| crystal | symmetry | system | method | remark | result | experimental value |
|---|---|---|---|---|---|---|
| ordered Ba0.5Ca0.5GaSi | P63/mmc, hexagonal | - | PBEsol+D3(BJ) | - | electronic DOS in a window of about ±0.4 eV centered on the Fermi energy 0.393 states/eV per atom | - |
| V5Ge (100) | Cmmm, orthorhombic | 4.1 Å thick layer | DFT (r2SCAN) | - | average distance from each atom to its closest neighbor 2.439 Å; slab thickness d between the centres of the outermost atoms 2.317 Å; shortest interatomic distance d_min 2.380 Å | - |
| CdGaAsS | R3m, rhombohedral | - | PET-MAD-S 1.6 (machine-learned potential) | - | min. optical phonon freq. at Γ (imag. as negative) 51.58 cm-1 | - |
| KNaZnSe2 | - | slab model of the (001) surface, with a thickness of about 8 Å, orientation given in the ordered crystal's own axes | DFT (r2SCAN) | - | theoretical smallest direct gap 2.473 eV | - |
| Pt5Pd | P4/mmm | (110) surface, 5.9 Å film | DFT (LDA) | - | theoretical band gap Eg 0.00 eV | - |
| Fe4PtPd3 | Pmma | - | DFT (r2SCAN) | - | electronic DOS in a window of about ±0.4 eV centered on the Fermi energy 0.678 states/eV per atom; near-EF spin polarization -62.94 %; maximum local spin moment 3.287 μB | - |
| ordered PtSe0.25S1.75 | Pm, monoclinic | - | TM | doubtful | average electron effective mass 0.57 m_0 | - |
| Ti2MoCo | P4/mmm, tetragonal | - | SevenNet-l3i5 (machine-learned potential) | - | atomic volume 14.5 Å³/atom | - |
| orthorhombic EuI2 (010) | Pbca, orthorhombic | 14.8 Å thick layer | DFT (r2SCAN) | - | theoretical band gap Eg 1.52 eV | - |
| SnGeSiO6 (11-20) | P312, trigonal | 9.6 Å thick layer | r2SCAN+rVV10 | - | IP 8.14 eV | - |
| SrTiO3 | R-3, rhombohedral | - | r2SCAN+D3(BJ) | - | atomic volume 13.1 Å³/atom | SrTiO3 (Pm-3m): volume = 11.85 Å³/atom (diffraction) |
| Zr2Ni2Ag | P4/mbm, tetragonal | - | hybrid DFT (HSE06) | - | theoretical band gap Eg 0.00 eV | - |
| Pd3Cu2 (110) | P4/mmm, tetragonal | 7.7 Å thick layer | SevenNet-0 (machine-learned potential) | - | γ_surf 1.43 J m⁻² | - |
| LaFeSi2 | Cmcm | (001) surface, 10.0 Å film | rVV10 | - | electronic DOS in a window of about ±0.2 eV centered on the Fermi energy 0.724 states/eV per atom; near-EF spin polarization -26.28 %; maximum local spin moment 1.639 μB | - |
| In2GaAl3N6 | R3, rhombohedral | neutral N monovacancy (site 1 of 4), 48 atoms per supercell | DFT (r2SCAN) | - | mean radial displacement of the defect's first coordination shell (positive outward) 0.086 Å; maximum atomic displacement in the host lattice 0.391 Å | - |
| AgCo2NiF8 | - | slab model of the (010) surface, thickness: approx. 10 Å, indexing: ordered cell, substitution: H for outermost F | hybrid DFT (HSE06) | - | theoretical band gap Eg 0.00 eV | - |
| ordered CsCl0.75Br0.25 | I4/mmm, tetragonal | - | MACE-MPA-0 (machine-learned potential) | - | elastic constant C44 3.52 GPa; νH 0.315; longitudinal acoustic velocity (polycrystalline average) 2.464 km s⁻¹; transverse sound velocity vt of the polycrystalline aggregate 1.281 km s⁻¹; Debye characteristic temperature from elastic data 119.8 K | - |
| Ta4Ga2N | Pbam | (100) surface, 10.8 Å film | rev-vdW-DF2 | - | vacuum work function 4.57 eV | - |
| HfIrGe | P63mc | neutral Hf-on-Ge antisite, 36-atom cell | BEEF-vdW | - | electronic DOS in a window of about ±0.4 eV centered on the Fermi energy 0.527 states/eV per atom | - |
| NiCl2 | P63mc | sheet, 1 layer | rVV10 | - | cleavage energy 0.29 J m⁻² | - |
| ordered ZnS0.4Se0.2Te0.4 | Cm, monoclinic | neutral Te monovacancy (site 2 of 2), 30-atom supercell, elemental reference states | SOGGA | doubtful: it includes the strain energy of another functional's geometry | defect formation enthalpy ΔHf 3.01 eV | - |
| AlB2-type NbB2 | - | neutral interstitial C atom, 24-site supercell, μ_Nb at the Nb-rich limit | SCAN | doubtful: it includes the strain energy of another functional's geometry | defect formation enthalpy ΔHf 6.16 eV | - |
| CuAg4Au3Al | Cm, monoclinic | - | SG4 | - | electronic DOS in a window of about ±0.4 eV centered on the Fermi energy 0.293 states/eV per atom | - |
| Nb2CN | P63/mmc, hexagonal | C-site Cl, site fraction 1/8 | DFT (r2SCAN) | - | substitution energy 0.96 eV | - |